Formula & Space group & System & Theory & Remark & Result & lab value \\
\hline
AlYO$_{3}$ & R$\bar{3}$c & - & r2SCAN meta-GGA & - & calculated smallest direct gap 5.781 eV & - \\
grattarolaite (Fe$_{3}$PO$_{7}$) & R3m & (0001) in-plane biaxial strain of -1.2% & DFT (PBE) & not the ground state & largest spin moment on one atom 3.996 μB; energy relative to the unstrained cell 1.878 meV/atom; mean in-plane stress, positive in tension -1.736 GPa & unstrained Fe3PO7 (rhombohedral, non-centrosymmetric, R3m): ordered moment 4.3 μB (powder, for Fe) \\